DFT results

monoclinic CuO [C2/c] | revPBE+D3 (remark: without LO-TO splitting) | top zone-centre optical mode: 528 cm-1 [expt.: highest zone-centre phonon 633.5 cm⁻¹ (monoclinic tenorite, powder, in situ Raman)]
BaV6O11 [P63/mmc] | AM05 | isotropic modulus of rigidity: 91.6 GPa | polycrystalline Young's modulus E: 236 GPa | isotropic Poisson ratio ν: 0.288
tetragonal TlInTe$_{2}$ | LAK | compressional wave velocity v$_{p}$: 2.36 km s⁻¹ | speed of sound (shear): 1.29 km s⁻¹ | Debye temperature θ$_{D}$: 126 K [expt.: Debye temperature 148 K (TlSe type)]
paraelectric SbSI [Pnma], r2SCAN+rVV10 optimized structure | CAM-B3LYP | calculated energy gap: 4.69 eV [expt.: band gap 1.88 eV]
Nd2Te3 [Pnma] | r²SCAN+D4 (remark: 4f levels left out) | calculated energy gap: 0.18 eV [expt.: Nd2Te3 (phase not stated): band gap 0.8 eV]
CrP$_{4}$ [C2/c] | revPBE | mean atomic volume: 15.2 Å3/atom
Ba3Er2P4S16 [Pbcn] | vdW-DF2 | length of lattice vector a: 19.694 Å | unit-cell edge length b: 10.536 Å | unit-cell parameter c: 12.947 Å [expt.: a = 19.078, b = 10.241, c = 12.568 Å (293 K, diffraction, on the paper's own axes)]
A15 Cr$_{3}$Si | B3LYP (remark: in its own antiferromagnetic order) | net magnetization: 0.00 μ_B/atom
Tl$_{2}$Hg$_{3}$Te$_{4}$ [C2/c] | vdW-DF3-opt2 | calculated direct gap E$_{g}$^dir: 0.45 eV [expt.: optical gap 0.9 eV (at an unstated temperature)]
C15 CeAl$_{2}$ | vdW-DF3-opt2 | length of lattice vector a: 7.917 Å [expt.: a = 8.11 Å (MgCu2 (C15) type, X-ray diffraction)]
Lu2O3 [Ia-3] | r²SCAN | mean atomic volume: 13.9 Å3/atom [expt.: volume 14.04 Å³/atom (diffraction)]
WOCl$_{4}$ [I4] | PBE+D3 (remark: D3 may have made this false) | mean atomic volume: 23.7 Å3/atom [expt.: volume 23.94 Å³/atom (diffraction)]
TbB$_{4}$ [P4/mbm] | revPBE+D3 | E$_{form}$: -0.65 eV/atom
OsO$_{2}$ [P4$_{2}$/mnm] | LAK | E$_{form}$: -1.21 eV/atom [expt.: formation enthalpy -70.4 kcal/mol, or -1.02 eV/atom (298 K)]
ordered scheelite-type Bi$_{3}$FeMo$_{2}$O$_{12}$ | r²SCAN+rVV10 | mean atomic volume: 13.6 Å3/atom
α-NbO2 [I41/a] | vdW-DF3-opt2 | mean atomic volume: 11.8 Å3/atom [expt.: volume 11.59 Å³/atom (diffraction)]